DFT results

KZnAuSe₂ [No. 67]; evGW@r2SCAN; calculated electronic band gap: 2.68 eV
CuC₂NH₂Br [No. 2], (010) biaxial strain, ε∥ = +2.4%, ε⊥ = 0; DSH+SOC; calculated electronic band gap: 3.62 eV
ZrTiNbGa [No. 35]; DFT-r2SCAN; calculated electronic band gap: 0.00 eV
wurtzite zinc telluride, external pressure of 1 GPa; DFT-HSE06; calculated electronic band gap: 2.36 eV [measured: ZnTe (P63mc): band gap = 2.3 eV (nanostructure, micro-photoluminescence of single nanowires at room temperature)]
CaO₂ (calcium peroxide) [No. 15]; DFT-HSE06; calculated electronic band gap: 5.48 eV
Sr₂CaO₃ [No. 164], +1% (0001) biaxial strain; DFT-HSE06; calculated electronic band gap: 4.81 eV
SrMgZn₂F₈ [No. 65], +2.4% (001) biaxial strain; DFT-HSE06; calculated electronic band gap: 7.19 eV
ScFe [No. 221]; DFT-HSE06; calculated electronic band gap: 0.00 eV